Computed values

r2SCAN meta-GGA gives In2GaYN4 (Pm) (at 6 GPa) a calculated direct band gap of 1.213 eV.

optB88-vdW gives cubic NiSi2 (nickel disilicide) (Fm-3m, #225) a volume of 13.6 Å³ per atom. Experimentally, it has a volume of 13.17 Å³/atom (diffraction).

GGA-PBE predicts that monoclinic SnCd3Se2Te2 (C2/m, #12) has a calculated band gap of 0.00 eV.

GGA-PBEsol gives a sheet of WSe2 (on the lattice of WS2) an avg. NN distance r_NN of 2.504 angstrom, a thickness d from the bottommost to the topmost atom of 3.449 angstrom and a ⟨d_NN⟩ (Se site, 3-fold coordination) of 2.504 angstrom.

GGA-PBE gives 2H-YCuO2 (pressure: 3 GPa) a volume of 15.2 Å³ per atom.

GGA-PBE gives hexagonal lutetium aluminum carbide (LuAl3C3) (P6_3/mmc, #194) a volume of 12.3 Å³ per atom.

GGA-PBE gives Mn2CuAuIn8 (P422) (+1% uniaxial strain along [110]) a volume of 21.5 Å³ per atom.

B3LYP predicts that Ge3SSe2 (P-3m1) (at 3 GPa) (remark: doubtful: the step to a band edge, which was taken from another method's bands, may not hold here) has a calculated band gap of 0.00 eV.